Calculations on Zr5Cu3 [P4/mmm, no. 123] (+1.5% isotropic strain within the (001) plane) with EAM (force field) yield a volume per atom of 19.3 Å3/atom.
Calculations on Bi2OS2 [P4/nmm, no. 129] (P = 2 GPa) with rev-vdW-DF2 yield a volume per atom of 21.3 Å3/atom.
Measurements on WRh3 (P63/mmc) find a volume of 14.00 Å³/atom (diffraction). With vdW-DF-cx, we obtain for WRh3 [I4/mmm, no. 139] a volume per atom of 14.1 Å3/atom.
With PET-MAD-S 1.6 (machine-learned potential), we obtain for Mg6RhPt5 [Cmmm, no. 65] a volume per atom of 15.3 Å3/atom.
With r2SCAN, we obtain for Pt5Ni [Cmmm, no. 65] a volume per atom of 14.7 Å3/atom.
Calculations on Mg4CuGa [I422, no. 97] with r2SCAN yield a volume per atom of 18.8 Å3/atom.
Calculations on C5H4N2O3Se2 [P-1, no. 2] (P = 6 GPa) with PET-OMAD-S+D3(BJ) (machine-learned potential) yield a volume per atom of 9.2 Å3/atom.
Calculations on Mg3Zn5S6Te2 [P3m1] with PBEsol yield a volume per atom of 22.6 Å3/atom.
With PBEsol, we obtain for V3C [Cmcm, no. 63] a volume per atom of 10.6 Å3/atom.
With PBEsol, we obtain for Ba2SrI6 [P-62m] a volume per atom of 38.5 Å3/atom.
Experimentally, unstrained Nb3Au (Pm-3n) has a volume of 17.66 Å³/atom (diffraction). Calculations on Nb3Au [Pm-3n, no. 223] (-3.6% isotropic strain within the (001) plane) with SevenNet-l3i5 (machine-learned potential) yield a volume per atom of 17.5 Å3/atom.
With PBEsol, we obtain for Hf2Pd3Ag [P4mm] a volume per atom of 16.8 Å3/atom.
Calculations on TaV2CrN4 [R3m, no. 160] with PET-OMat-S (machine-learned potential) yield a volume per atom of 9.3 Å3/atom.
As measured, unstrained GaSe (P63/mmc) has a volume of 24.24 Å³/atom (diffraction). With r2SCAN+D3(BJ), we obtain for beta-GaSe [P63/mmc] (+1% uniaxial strain along [11-20]) a volume per atom of 24.7 Å3/atom.
In the lab, C20H8N2S4 (P21) at ambient pressure shows a volume of 12.16 Å³/atom (298 K, diffraction). Calculations on C20H8N2S4 [P2_1, no. 4] (P = 1.5 GPa) with rVV10 yield a volume per atom of 10.9 Å3/atom.
Calculations on ordered TaMo0.5W0.5SiC3 [Cm, no. 8] (+1.2% isotropic strain within the (001) plane) with HISS yield a volume per atom of 12.3 Å3/atom.